r2SCAN predicts that Ga2SrGe (Pnma, #62) has a plasma frequency of 2.67 eV, a rms Fermi velocity of 5.06 ×10⁵ m/s, a resistivity times mean free path of 39.4 ×10⁻¹⁶ Ω m², a lowest plasma frequency of 1.59 eV, a highest plasma frequency of 3.99 eV and a resistivity times mean free path along best axis of 20.3 ×10⁻¹⁶ Ω m².
r2SCAN predicts that InNi5Se (P4/mmm, #123) has a plasma frequency of 2.99 eV, a rms Fermi velocity of 2.72 ×10⁵ m/s, a resistivity times mean free path of 16.5 ×10⁻¹⁶ Ω m², a lowest plasma frequency of 2.93 eV, a highest plasma frequency of 3.12 eV and a resistivity times mean free path along best axis of 16.4 ×10⁻¹⁶ Ω m².
r2SCAN+rVV10 gives tantalum(IV) selenide (TaSe2) (P63mc, #186) a plasma frequency of 4.27 eV, a rms Fermi velocity of 5.28 ×10⁵ m/s, a resistivity times mean free path of 15.1 ×10⁻¹⁶ Ω m², a lowest plasma frequency of 1.51 eV, a highest plasma frequency of 5.12 eV and a resistivity times mean free path along best axis of 10.8 ×10⁻¹⁶ Ω m². Measurements on TaSe2 (P63/mmc) find a plasma energy of 0.746 eV (single crystal, along c, polarised reflectivity).
r2SCAN predicts that BiLa5 (Cmmm, #65) has a plasma frequency of 3.32 eV, a rms Fermi velocity of 3.58 ×10⁵ m/s, a resistivity times mean free path of 17.2 ×10⁻¹⁶ Ω m², a lowest plasma frequency of 2.81 eV, a highest plasma frequency of 3.58 eV and a resistivity times mean free path along best axis of 14.9 ×10⁻¹⁶ Ω m².
r2SCAN gives Ru2Cr2N (R-3m, #166) a plasma frequency of 3.20 eV, a rms Fermi velocity of 2.75 ×10⁵ m/s, a resistivity times mean free path of 14.5 ×10⁻¹⁶ Ω m², a lowest plasma frequency of 1.63 eV, a highest plasma frequency of 3.74 eV and a resistivity times mean free path along best axis of 10.9 ×10⁻¹⁶ Ω m².
r2SCAN predicts that AuPdScY (F-43m, #216) has a plasma frequency of 5.90 eV, a rms Fermi velocity of 6.23 ×10⁵ m/s and a resistivity times mean free path of 9.14 ×10⁻¹⁶ Ω m².
r2SCAN gives Sr3Pd4Ga4 (I-43m) a plasma frequency of 2.75 eV, a rms Fermi velocity of 5.09 ×10⁵ m/s and a resistivity times mean free path of 34.5 ×10⁻¹⁶ Ω m².
r2SCAN predicts that Zn3Sc2Ge (Fmmm, #69) has a plasma frequency of 3.43 eV, a rms Fermi velocity of 4.12 ×10⁵ m/s, a resistivity times mean free path of 18.7 ×10⁻¹⁶ Ω m², a lowest plasma frequency of 3.22 eV, a highest plasma frequency of 3.76 eV and a resistivity times mean free path along best axis of 16.1 ×10⁻¹⁶ Ω m².
r2SCAN predicts that Ga4Ir4Ca3 (I-43m, #217) has a plasma frequency of 2.12 eV, a rms Fermi velocity of 3.08 ×10⁵ m/s and a resistivity times mean free path of 35.7 ×10⁻¹⁶ Ω m².
r2SCAN predicts that GaMnMoC (P-6m2, #187) has a plasma frequency of 2.84 eV, a rms Fermi velocity of 2.63 ×10⁵ m/s, a resistivity times mean free path of 18.6 ×10⁻¹⁶ Ω m², a lowest plasma frequency of 2.31 eV, a highest plasma frequency of 3.08 eV and a resistivity times mean free path along best axis of 16.6 ×10⁻¹⁶ Ω m².
r2SCAN gives PtPdY2 (P21/m, #11) a plasma frequency of 3.79 eV, a rms Fermi velocity of 4.50 ×10⁵ m/s, a resistivity times mean free path of 16.2 ×10⁻¹⁶ Ω m², a lowest plasma frequency of 3.13 eV, a highest plasma frequency of 4.27 eV and a resistivity times mean free path along best axis of 13.0 ×10⁻¹⁶ Ω m².
r2SCAN predicts that Ga4ZnNi3Y2 (P-4m2, #115) has a plasma frequency of 4.75 eV, a rms Fermi velocity of 5.00 ×10⁵ m/s, a resistivity times mean free path of 11.5 ×10⁻¹⁶ Ω m², a lowest plasma frequency of 3.02 eV, a highest plasma frequency of 5.41 eV and a resistivity times mean free path along best axis of 8.88 ×10⁻¹⁶ Ω m².
r2SCAN gives Pd15Fe4Cr (P4/mmm, #123) a plasma frequency of 4.33 eV, a rms Fermi velocity of 3.97 ×10⁵ m/s, a resistivity times mean free path of 14.5 ×10⁻¹⁶ Ω m², a lowest plasma frequency of 3.95 eV, a highest plasma frequency of 4.50 eV and a resistivity times mean free path along best axis of 12.7 ×10⁻¹⁶ Ω m².
r2SCAN predicts that Sn2Y5Ge2 (Cmce, #64) has a plasma frequency of 2.43 eV, a rms Fermi velocity of 4.03 ×10⁵ m/s, a resistivity times mean free path of 34.6 ×10⁻¹⁶ Ω m², a lowest plasma frequency of 1.77 eV, a highest plasma frequency of 2.97 eV and a resistivity times mean free path along best axis of 24.4 ×10⁻¹⁶ Ω m².
r2SCAN gives Al2Ir3Nb (P4/mmm, #123) a plasma frequency of 6.12 eV, a rms Fermi velocity of 8.62 ×10⁵ m/s, a resistivity times mean free path of 11.8 ×10⁻¹⁶ Ω m², a lowest plasma frequency of 5.94 eV, a highest plasma frequency of 6.20 eV and a resistivity times mean free path along best axis of 10.9 ×10⁻¹⁶ Ω m².
r2SCAN predicts that Eu3NpO7 (P-1) has a plasma frequency of 0.30 eV, a rms Fermi velocity of 0.21 ×10⁵ m/s, a resistivity times mean free path of 127 ×10⁻¹⁶ Ω m², a lowest plasma frequency of 0.20 eV, a highest plasma frequency of 0.36 eV and a resistivity times mean free path along best axis of 93.3 ×10⁻¹⁶ Ω m².
r2SCAN gives Ni5Co6Fe (Immm, #71) a plasma frequency of 6.37 eV, a rms Fermi velocity of 4.48 ×10⁵ m/s, a resistivity times mean free path of 8.20 ×10⁻¹⁶ Ω m², a lowest plasma frequency of 6.35 eV, a highest plasma frequency of 6.38 eV and a resistivity times mean free path along best axis of 7.66 ×10⁻¹⁶ Ω m².
r2SCAN gives InZn2Ba4 (R-3m, #166) a plasma frequency of 2.22 eV, a rms Fermi velocity of 3.04 ×10⁵ m/s, a resistivity times mean free path of 33.6 ×10⁻¹⁶ Ω m², a lowest plasma frequency of 2.14 eV, a highest plasma frequency of 2.26 eV and a resistivity times mean free path along best axis of 32.1 ×10⁻¹⁶ Ω m².
r2SCAN gives Hf3CoCu2Al3 (P-62m) a plasma frequency of 3.04 eV, a rms Fermi velocity of 3.15 ×10⁵ m/s, a resistivity times mean free path of 17.8 ×10⁻¹⁶ Ω m², a lowest plasma frequency of 2.61 eV, a highest plasma frequency of 3.74 eV and a resistivity times mean free path along best axis of 12.9 ×10⁻¹⁶ Ω m².
r2SCAN gives Ga4Mg2Ge (I4/mmm, #139) a plasma frequency of 4.88 eV, a rms Fermi velocity of 8.97 ×10⁵ m/s, a resistivity times mean free path of 20.4 ×10⁻¹⁶ Ω m², a lowest plasma frequency of 2.93 eV, a highest plasma frequency of 5.60 eV and a resistivity times mean free path along best axis of 16.2 ×10⁻¹⁶ Ω m².
r2SCAN gives Pd3TiCa2As4 (P-4m2, #115) a plasma frequency of 4.04 eV, a rms Fermi velocity of 5.95 ×10⁵ m/s, a resistivity times mean free path of 21.9 ×10⁻¹⁶ Ω m², a lowest plasma frequency of 0.55 eV, a highest plasma frequency of 4.93 eV and a resistivity times mean free path along best axis of 14.9 ×10⁻¹⁶ Ω m².
r2SCAN predicts that ScYS2 (R3m, #160) has a plasma frequency of 1.82 eV, a rms Fermi velocity of 3.45 ×10⁵ m/s, a resistivity times mean free path of 53.7 ×10⁻¹⁶ Ω m², a lowest plasma frequency of 1.43 eV, a highest plasma frequency of 1.99 eV and a resistivity times mean free path along best axis of 45.8 ×10⁻¹⁶ Ω m².
r2SCAN gives CaY2Pt (Cmcm) a plasma frequency of 2.11 eV, a rms Fermi velocity of 2.35 ×10⁵ m/s, a resistivity times mean free path of 27.6 ×10⁻¹⁶ Ω m², a lowest plasma frequency of 1.82 eV, a highest plasma frequency of 2.54 eV and a resistivity times mean free path along best axis of 19.6 ×10⁻¹⁶ Ω m².
r2SCAN predicts that CuNbGeSi (P4/nmm, #129) has a plasma frequency of 1.94 eV, a rms Fermi velocity of 2.94 ×10⁵ m/s, a resistivity times mean free path of 44.0 ×10⁻¹⁶ Ω m², a lowest plasma frequency of 1.93 eV, a highest plasma frequency of 1.96 eV and a resistivity times mean free path along best axis of 42.1 ×10⁻¹⁶ Ω m².